Calculations on the orthorhombic Si2CGe(100) surface (Pmn2_1, orthorhombic) (10.2 Å thick layer) with PW91 yield an electron affinity of 4.59 eV. With r2SCAN+D3(BJ), we obtain for monoclinic ordered BiI0.5Br0.5 (C2/m, monoclinic) (remark: doubtful: the cell and its end members may not have kept one structure) an energy of mixing from BiI and BiBr in the C2/m structure of 3.448 meV/atom. Calculations on a neutral Se vacancy (site 3 of 3) in a sheet of SnPt2S3Se3 (27-atom cell) with DFT (r2SCAN) yield a height between the outermost atoms of 3.011 Å, a mean outward shift of the defect site's first shell of neighbours of 0.053 Å and a largest shift of a host atom of 0.215 Å. With DFT (r2SCAN), we obtain for Al on the Pb site in rhombohedral PbMgSeTe (R3m, rhombohedral) (1-in-7 replacement) a lattice constant a of 4.236 Å, a lattice constant c of 21.07 Å, a mean distance from the doped site to its 6 nearest neighbours of 2.967 Å and a change in volume per atom of -1.705 %. Calculations on tetragonal Sr2SnBiP2 (P4mm, tetragonal) with DFT (PBE) yield a volume of 30.0 Å³ per atom. With MACE-MPA-0 (machine-learned potential), we obtain for sinoite (Si2N2O) a volume of 12.2 Å³ per atom. Experiment gives it a volume of 11.70 Å³/atom (diffraction). With DFT (PBE), we obtain for rhombohedral CoNiSi4 (R-3m, rhombohedral) a density of states within about 0.2 eV of the Fermi level of 0.182 states/eV per atom. With DFT (PBE), we obtain for tetragonal Li2AgNbS4 (P-42m, tetragonal) a mean electron effective mass of 1.21 electron masses. Calculations on monoclinic Ni3Sn2Sb2 (C2/m, monoclinic) with DFT (PBEsol) (remark: without LO-TO splitting) yield a highest zone-center phonon frequency of 244 cm⁻¹. Calculations on the trigonal In2CS(11-20) surface (P3m1, trigonal) (7.6 Å thick layer) with DFT (PBE) yield a computed smallest direct gap of 0.570 eV. Calculations on the hexagonal CoFe(11-20) surface (P-6m2, hexagonal) (5.0 Å thick layer) with DFT (PBE) (remark: doubtful) yield a spin polarisation near the Fermi level of -81.93 %. With PET-OMat-S+D3(BJ) (machine-learned potential), we obtain for rhombohedral MnBiSbTe4 (R3m, rhombohedral) a formation energy of -0.17 eV per atom. With DFT (PBE), we obtain for the trigonal LaTiTaO6(11-20) surface (P312, trigonal) (5.3 Å thick layer) a surface energy of 0.79 J/m². Calculations on rhombohedral LiCo3Fe3Si3Ge (R3m, rhombohedral) with DFT (PBE) yield a density of 6.474 g/cm³, a mean distance to the nearest neighbour of 2.370 Å, a lattice constant a of 4.905 Å, a lattice constant c of 18.77 Å, a mean distance from Ge to its 6 nearest neighbours of 2.416 Å and a mean distance from Si to its 6 nearest neighbours of 2.414 Å. Calculations on a neutral Zr-site vacancy in hexagonal ZrMoN2 (P-6m2, hexagonal) (calculated in a cell of 36 atoms) with DFT (PBEsol) yield a density of states within about 0.4 eV of the Fermi level of 0.291 states/eV per atom. With DFT (r2SCAN), we obtain for the (010) surface of Sc3AlN4 (C2/m) (7.7 Å film) a surface energy of 2.88 J/m².